Calculated properties

According to SCAN+rVV10, Ga₄Al₃N₃Sb₄ (space group R3m) (remark: doubtful: it includes the strain energy of another functional's geometry) has a ΔE_f of 0.1 eV per atom. At the r2SCAN+D3(BJ) level, Zr₂TaTe₆ (space group C2/m) (+1.5% shear strain between [100] and [010]) shows an avg. NN distance r_NN of 2.844 Å, a minimum distance from Zr to its nearest neighbors of 2.877 Å and a maximum distance from Zr to its first-shell neighbors of 2.896 Å. At the r2SCAN-L level, ordered Sb₂Se₀.₅Te₂.₅ (space group Imm2) (at 4.5 GPa) shows an electronic DOS in a window of about ±0.2 eV centered on the Fermi energy of 0.609 states/eV per atom. At the SevenNet-l3i5 (machine-learned potential) level, Ni₂RhAl₅ (space group P2) (remark: without LO-TO splitting) shows a top zone-centre optical mode of 473 cm⁻¹. At the r2SCAN meta-GGA level, CaPdSn₂ (space group Cmcm) shows a maximum distance from Ca to its first-shell neighbors of 3.591 Å. At the r2SCAN+D4 level, C₄H₄GaI₃N₂ (space group P1̄) (-2.4% biaxial strain in the (010) plane) (remark: doubtful) shows a directionally averaged hole effective mass (harmonic mean) of 1.889 m0. At the DFT-LDA level, LaMnGe (space group P4/nmm) (-2% uniaxial strain along [001]) shows a volume of 20 Å³ per atom. At the r2SCAN meta-GGA level, δ3-MoN shows a volume of 10 Å³ per atom. Experiment gives it a volume of 10.01 Å³/atom (diffraction).